1. CuRb2Cl4 (Cmce, #64): BEEF-vdW volume 31 Å³ per atom [measured: volume 28.70 Å³/atom (diffraction)]
2. CsNO3-II: SCAN volume 17 Å³ per atom [measured: volume 17.70 Å³/atom (diffraction)]
3. spinel WAg2O4: PBEsol volume 14 Å³ per atom
4. bowieite (Rh2S3): BLYP volume 17 Å³ per atom [measured: volume 15.54 Å³/atom (diffraction)]
5. CdEuGeSe4 (Ama2, #40): rev-vdW-DF2 volume 27 Å³ per atom
6. CdBi2S4 (C2/m, #12): PBEsol volume 24 Å³ per atom
7. Y-124 (Cu4YBa2O8): HSEsol volume 13 Å³ per atom [measured: volume 13.49 Å³/atom (295 K, diffraction)]
8. antifluorite Li2Te (Fm-3m, #225): revPBE volume 24 Å³ per atom [measured: volume 22.93 Å³/atom (diffraction)]
9. rhombohedral perovskite AlPrO3: optB88-vdW volume 11 Å³ per atom [measured: volume 10.78 Å³/atom (diffraction)]
10. Ti4Sm2BaO12 (Pm, #6): revPBE volume 13 Å³ per atom
11. rock-salt NaF: PBEsol, at 300 K with vibrations, on the crystal relaxed again in that volume 13 Å³ per atom [measured: volume 12.49 Å³/atom (341 K, diffraction)]
12. Heusler AlZrPd2 (Fm-3m, #225): r²SCAN0 volume 16 Å³ per atom
13. Na3Si17 (Fd-3m): LAK volume 20 Å³ per atom
14. Bi2Ca (Cmcm, #63): r2SCAN volume 31 Å³ per atom [measured: volume 30.82 Å³/atom (diffraction)]
15. δ-Er2S3 (P21/m, #11): PBE0 volume 23 Å³ per atom [measured: volume 22.95 Å³/atom (diffraction)]
16. OsO4 (C2/c, #15): revPBE+D3 volume 17 Å³ per atom [measured: OsO4 (C2): volume 16.43 Å³/atom (diffraction)]